DFT results

Task: estimate the DFT-PBEsol result for Ga4As3Bi (space group Amm2) (Pm ordering).
Answer: volume 25.1 Å³/atom

Q: What does AM05 give for Ga2Te5 (space group I4/m)?
A: The volume is 30.6 Å³/atom.

Q: What does SevenNet-l3i5 (machine-learned potential) give for NbMoCo10 (space group R-3)?
A: The volume is 11.7 Å³/atom.

Q: What does PET-MAD-S 1.6 (machine-learned potential) give for MgCdZn5O7 (space group R3m) (at 2.5 GPa)?
A: The volume is 12.1 Å³/atom.

Task: estimate the MACE-MPA-0 (machine-learned potential) result for SbAl4PAs4 (space group Imm2).
Answer: volume 24.3 Å³/atom

Task: estimate the DFT-PBEsol result for Sc2ZrTaN4 (space group P2/m) (under uniaxial strain of +1.5% in the [001] direction).
Answer: volume 11.1 Å³/atom

Task: estimate the DFT-PBEsol result for Hf4Si2CN (space group P-3m1).
Answer: volume 14.8 Å³/atom

Q: What does DFT-PBEsol give for Y4TiN5 (space group I4/m)?
A: The volume is 13.2 Å³/atom.

Q: What does DFT-PBEsol give for CSi4 (space group Imm2)?
A: The volume is 15.5 Å³/atom.

In experiments on unstrained PbZrO3 (Pbam), the volume is 14.27 Å³/atom (100 K, diffraction).
Q: What does DFT-PBEsol give for PbZrO3 (space group Pbam) ((001) plane strained biaxially by +2%)?
A: The volume is 14.5 Å³/atom.

Q: What does MACE-MPA-0 (machine-learned potential) give for TaW2Ti4Nb2 (space group C2/m)?
A: The volume is 17.1 Å³/atom.

Task: estimate the EAM (force field) result for Fe3Ni4 (space group R3).
Answer: volume 11.2 Å³/atom

Q: What does DFT-PBEsol give for Sr4Tl2Ge2BiAs (space group Pm)?
A: The volume is 31.7 Å³/atom.

Task: estimate the PET-OMat-S (machine-learned potential) result for TlCu2InCl6 (space group R-3) (under uniaxial strain of -1.5% in the [11-20] direction).
Answer: volume 28.7 Å³/atom

Q: What does HSE06+D3 give for C12H10Br2ZnN2O4 (space group P-1)?
A: The volume is 11.2 Å³/atom.

Task: estimate the PET-OMAD-S (machine-learned potential) result for Ba4AgAuO6 (space group Cmcm) (at 20 GPa).
Answer: volume 14.9 Å³/atom